DFT results

- tetragonal Sc2TiSi (P42/n, tetragonal): DFT (r2SCAN) formation energy -0.46 eV/atom
- orthorhombic Ca2La4Ni3N6 (Immm, orthorhombic): DFT (r2SCAN) density 5.98 g/cm³, cohesive energy 5.26 eV/atom, states at Fermi level 0.40 per eV per atom
- trigonal ScZn2Ge3 (P3m1, trigonal): DFT (r2SCAN) volume 19.3 Å³/atom
- tetragonal TiIrF5 (P4/nmm, tetragonal): r2SCAN+U volume 12.4 Å³/atom
- rhombohedral Ca3LaHfTa3O14 (R-3m, rhombohedral): the RPA on the bulk modulus (on r2SCAN's orbitals) bulk modulus by the RPA 164 GPa
- Mn3GaC (Pm-3m): DFT (r2SCAN) magnetic moment 0.00 μB/atom [experimental value: saturation moment per atom = 0.6622 μB (powder, in a saturating field, 4.2 K, high-field magnetisation)]
- LaIrS3 (Pnma): r2SCAN+rVV10 shear modulus 50 GPa, Young's modulus 130 GPa
- tetragonal MoCo (P4/mmm, tetragonal): DFT (r2SCAN) largest atomic moment 1.48 μB, magnetisation 0.00 T, size of the spin polarisation at Fermi level 0.00 %, lead of parallel spins over the best other order -161 meV per magnetic atom